DFT results

Compound  Space group  Functional  Valence of the f ion in the Hubbard-I limit  Valence-band-to-f charge-transfer energy in the Hubbard-I approximation [eV]
orthorhombic Rh$_2$Nd$_3$Ge$_2$  Pbcm, #57  the Hubbard-I limit (on PBEsol, with multiplets scaled to measurement)  3  2.2
rhombohedral ThSmN$_2$  R$\bar{3}$m, #166  the Hubbard-I limit (on PBEsol, with multiplets scaled to measurement)  3  1.8
orthorhombic Ga$_3$MgPr  Cmcm, #63  the Hubbard-I limit (on PBEsol, with multiplets scaled to measurement)  3  2.6